DFT results

| Crystal | Symmetry | Case | Functional | Result | observed |
|---|---|---|---|---|---|
| Ge3SiO8 | P2 | +0.5% biaxial strain in the (001) plane | r2SCAN meta-GGA | unit cell dimension a 4.275 Å; length of lattice vector b 5.289 Å; lattice parameter c 4.691 Å; D_calc 5.856 g/cm^3; mean nearest-neighbor separation 1.823 Å; shortest bond length from Ge to its first coordination sphere 1.848 Å | - |
| Sc2Ge2O7 | Fd-3m | - | DFT (PBEsol) | unit cell dimension a 9.621 Å; D_calc 5.178 g/cm^3; mean nearest-neighbor separation 1.938 Å; shortest bond length from Ge to its first coordination sphere 1.883 Å; distance from Ge to its farthest first-shell neighbor 1.883 Å | - |
| Ge4N4OS | Cm | -1% uniaxial deformation along [010] | DFT-LDA | unit cell dimension a 5.721 Å; length of lattice vector b 9.743 Å; lattice parameter c 5.079 Å; D_calc 4.629 g/cm^3; mean nearest-neighbor separation 1.835 Å; shortest bond length from O to its first coordination sphere 1.754 Å | - |
| O6Pb2SnZr | Pmm2 | - | DFT (PBE) | unit cell dimension a 4.159 Å; length of lattice vector b 8.269 Å; lattice parameter c 4.250 Å; D_calc 8.182 g/cm^3; mean nearest-neighbor separation 2.148 Å | - |
| NbO8TiV2 | Pm | - | DFT (PBE) | unit cell dimension a 6.005 Å; length of lattice vector b 3.889 Å; lattice parameter c 8.898 Å; D_calc 2.962 g/cm^3; mean nearest-neighbor separation 1.861 Å; cell angle beta (conventional cell) 90.02 ° | - |
| AlLi2SbZn2 | R3m | +1% uniaxial deformation along [0001] | DFT-LDA | unit cell dimension a 4.334 Å; lattice parameter c 19.44 Å; D_calc 4.622 g/cm^3; mean nearest-neighbor separation 2.614 Å; shortest bond length from Li to its first coordination sphere 2.676 Å; distance from Li to its farthest first-shell neighbor 3.273 Å | - |
| BRe3 | Cmcm | P = 12 GPa | DFT (PBE) | unit cell dimension a 2.874 Å; length of lattice vector b 9.298 Å; lattice parameter c 7.256 Å; D_calc 19.51 g/cm^3; mean nearest-neighbor separation 2.214 Å; shortest bond length from Re to its first coordination sphere 2.200 Å | BRe3 (Cmcm): a = 2.89, b = 9.313, c = 7.258 Å (diffraction, on the paper's own axes); BRe3 (Cmcm) at ambient pressure: density = 19.4 g/cm³ |
| tungsten disulphide | P63/mmc | +3% uniaxial deformation along [1-100] | PBE+D3(BJ) | unit cell dimension a 3.221 Å; lattice parameter c 12.08 Å; D_calc 7.727 g/cm^3; mean nearest-neighbor separation 2.407 Å; shortest bond length from W to its first coordination sphere 2.407 Å; distance from W to its farthest first-shell neighbor 2.432 Å | unstrained WS2 (C7, P63/mmc): density = 7.5 g/cm³; unstrained WS2 (hexagonal, P63/mmc): a = 3.155, c = 12.35 Å |
| Bi2GeSnTe5 | R3m | - | rev-vdW-DF2 | unit cell dimension a 4.350 Å; lattice parameter c 54.58 Å; D_calc 6.948 g/cm^3; mean nearest-neighbor separation 3.027 Å; shortest bond length from Te to its first coordination sphere 2.864 Å; distance from Te to its farthest first-shell neighbor 3.414 Å | - |
| Cu2S3SeSnZn | P1 | - | r2SCAN meta-GGA | unit cell dimension a 5.479 Å; length of lattice vector b 5.486 Å; lattice parameter c 6.708 Å; D_calc 4.902 g/cm^3; mean nearest-neighbor separation 2.335 Å; shortest bond length from Zn to its first coordination sphere 2.340 Å | - |
| AlGa2N3 | Imm2 | biaxial ε_∥ = +1.5%, (001) plane | DFT (PBEsol) | unit cell dimension a 3.201 Å; length of lattice vector b 9.600 Å; lattice parameter c 4.378 Å; D_calc 5.146 g/cm^3; mean nearest-neighbor separation 1.918 Å; shortest bond length from Ga to its first coordination sphere 1.955 Å | - |
| HfS3Se3Zr2 | P3m1 | -1.5% uniaxial deformation along [11-20] | r2SCAN+D3(BJ) | unit cell dimension a 3.706 Å; lattice parameter c 18.09 Å; D_calc 5.404 g/cm^3; mean nearest-neighbor separation 2.587 Å; shortest bond length from Zr to its first coordination sphere 2.549 Å; distance from Zr to its farthest first-shell neighbor 2.695 Å | - |
| FeNi | P4/nmm | starting from the P4/nmm structure | DFT (PBE) | unit cell dimension a 2.487 Å; lattice parameter c 7.299 Å; D_calc 8.429 g/cm^3; mean nearest-neighbor separation 2.487 Å; minimum distance from Ni to any other atom 2.487 Å | FeNi (tetrataenite, P4/mmm): density = 8.28 g/cm³ |
| O8Si3Ti | P3m1 | - | DFT (PBEsol) | unit cell dimension a 5.381 Å; lattice parameter c 8.979 Å; D_calc 1.918 g/cm^3; mean nearest-neighbor separation 1.630 Å; shortest bond length from Ti to its first coordination sphere 1.770 Å; distance from Ti to its farthest first-shell neighbor 1.812 Å | - |
| thortveitite (scandium pyrosilicate) | - | - | DFT (PBE) | unit cell dimension a 6.553 Å; length of lattice vector b 8.578 Å; lattice parameter c 4.734 Å; D_calc 3.304 g/cm^3; mean nearest-neighbor separation 1.723 Å; cell angle beta (conventional cell) 102.9 ° | a = 6.505, b = 8.501, c = 4.68 Å (295 K, powder X-ray diffraction, on the paper's own axes), density = 3.3 g/cm³ (thortveitite) |
| GaMnNi2 | Fm-3m | -1.5% uniaxial deformation along [111] | DFT (PBEsol) | unit cell dimension a 5.699 Å; D_calc 8.690 g/cm^3; mean nearest-neighbor separation 2.436 Å; shortest bond length from Ni to its first coordination sphere 2.435 Å; distance from Ni to its farthest first-shell neighbor 2.478 Å; avg. transverse strain ε_T 0.335 % | unstrained GaMnNi2 (L21, Fm-3m): density = 8.09 g/cm³ (powder, X-ray density from cell 5.835 A, X-ray diffraction); unstrained GaMnNi2 (cubic L2_1 Heusler austenite, Fm-3m): a = 5.825 Å (powder, neutron diffraction) |